Calculated properties

Task: estimate the GGA-PBEsol result for tetragonal BaAgTeF [P4/nmm, #129].
Answer: calculated bandgap energy 1.57 eV

Q: What does TASK give for YCr2AlO6 [R3] (remark: doubtful)?
A: The average electron effective mass is 1.66 mₑ.

Q: What does PBEsol+DMFT give for Ti2FeCo9 [P4/mmm]?
A: The largest long-lived d-shell local moment in the paramagnetic state is 1.512 Bohr magnetons, the largest instantaneous d-electron local moment is 2.254 Bohr magnetons and the quasi-particle mass in units of the bare band mass is 1.991.

Task: estimate the rev-vdW-DF2 result for orthorhombic ScGeTe4 [Cmc21, #36] (at 1.5 GPa).
Answer: D(E) averaged from about 0.4 eV below to about 0.4 eV above E_F 0.430 states/eV per atom

Q: What does HSE give for orthorhombic HfMo2N2 [Immm, #71]?
A: The calculated bandgap energy is 0.00 eV.

Q: What does GGA-PBEsol give for trigonal AgInSe2 [P3m1, #156] (remark: doubtful: the average over energy may be far from the value at the Fermi level itself, and can even change the other way)?
A: The D(E) averaged from about 0.2 eV below to about 0.2 eV above E_F is 0.186 states/eV per atom.

Q: What does HSE give for t-HfO2 (+4.5% shear strain between [001] and [110]) (remark: doubtful: two programs disagree under PBEsol)?
A: The avg. NN distance r_NN is 2.046 angstrom, the minimum distance from O to its nearest neighbors is 2.046 angstrom and the maximum first-shell bond length around oxygen is 2.057 angstrom.

Task: estimate the r²SCAN result for IrNi5 [P-62m] (at 8 GPa).
Answer: net magnetic moment μ 0.76 μB/atom

Q: What does mBJ give for tetragonal Be8CoIrAl2 [P-4m2, #115]?
A: The reciprocal of the direction-averaged inverse hole effective mass is 0.291 mₑ and the 50th-percentile optical transition energy is 2.771 eV.

Task: estimate the MACE-MPA-0+D3(BJ) (machine-learned potential) result for tetragonal HgI [I4/mmm, #139] (at 2 GPa).
Answer: average volume per atom 33.0 Å3/atom
Experimentally, HgI (I4/mmm) at ambient pressure has a volume of 34.92 Å³/atom (150 K, diffraction).

Q: What does PET-MAD-S 1.6 (machine-learned potential) give for Ba3MoO6 [C2/m] (+6.75% shear strain between [100] and [010])?
A: The E_strain is 3.009 meV/atom and the shear stress is 0.980 GPa.

Task: estimate the GGA-PBEsol result for antifluorite Mg2C (-2% uniaxial strain along [111]).
Answer: average volume per atom 13.2 Å3/atom

Q: What does HSE give for Ga4Al2PSb5 [P3m1] (+2.25% uniaxial strain along [1-100], other dimensions held)?
A: The calculated direct band gap is 0.283 eV.

Task: estimate the DFT-LDA result for tetragonal BaLa5S8 [I-4, #82] (remark: doubtful: it includes the strain energy of another functional's geometry).
Answer: formation energy per atom -2.32 eV atom⁻¹

Q: What does TM give for trigonal LaAu2AgGa2 [P-3m1, #164]?
A: The formation energy per atom is -0.51 eV atom⁻¹.

Q: What does HISS give for orthorhombic Fe2Au5Si [Pbam, #55] (remark: not the ground state)?
A: The net magnetic moment μ is 0.78 μB/atom.